{"compound": "barium nickelate", "space_group": "#186", "system": "+2% biaxial strain in the (0001) plane, other dimensions held", "method": "r2SCAN", "remark": "doubtful", "mean electronic relative permittivity": 5.419, "long-wavelength refractive index (mean over directions)": 2.328}
{"compound": "SiGe4C", "space_group": "#156", "system": "at 1.5 GPa", "method": "r2SCAN", "lowest optical phonon at the zone centre (negative if imaginary) [cm⁻¹]": 68.71}
{"compound": "TiMg2", "space_group": "#191", "method": "PBEsol", "remark": "without LO-TO splitting", "top optical phonon [cm-1]": 306}
{"compound": "Sc2InSe", "space_group": "R3m", "method": "MACE-MPA-0 (machine-learned potential)", "lowest optical phonon at the zone centre (negative if imaginary) [cm⁻¹]": 74.23}
{"compound": "ordered Mg0.5Zn0.5O", "space_group": "#129", "system": "+3% uniaxial strain along [100], other dimensions held", "experimental value": "Mg0.5Zn0.5O (alloy, P63mc): band gap 4.5 eV (film)", "method": "revM11", "theoretical smallest direct gap [eV]": 10.43}
{"compound": "ordered AlAs0.25Sb0.75", "space_group": "#156", "method": "PBEsol", "volume [Å³/atom]": 27.7}
{"compound": "In3BNSb3", "space_group": "#160", "method": "PET-OMat-S (machine-learned potential)", "elastic constant C44 [GPa]": 17.30, "Poisson's ratio (Hill average)": 0.353, "Vickers hardness (empirical estimate) [GPa]": 2.129, "longitudinal speed of sound in a polycrystal [km/s]": 3.223, "transverse speed of sound in a polycrystal [km/s]": 1.537, "elastic Debye temperature [K]": 174.7}
{"compound": "TaPtS3Se", "space_group": "#156", "method": "r2SCAN+rVV10", "remark": "without LO-TO splitting", "top optical phonon [cm-1]": 355}
{"compound": "CsRbGeCl4", "space_group": "I4mm", "system": "-1% uniaxial strain along [110]", "method": "PBEsol", "lowest optical phonon at the zone centre (negative if imaginary) [cm⁻¹]": 34.53}
{"compound": "AuH4WNS4", "space_group": "I-4", "method": "vdW-DF2", "energy of formation [eV/atom]": -0.49}
{"compound": "Ti3Cu4", "space_group": "I4/mmm", "system": "+0.5% uniaxial strain along [001]", "experimental value": "unstrained Ti3Cu4 (I4/mmm): volume 13.86 Å³/atom (diffraction)", "method": "MACE-MPA-0 (machine-learned potential)", "volume [Å³/atom]": 14.0}
{"compound": "BaMnFeP2", "space_group": "#119", "method": "PBEsol", "net moment [μB/atom]": 0.22}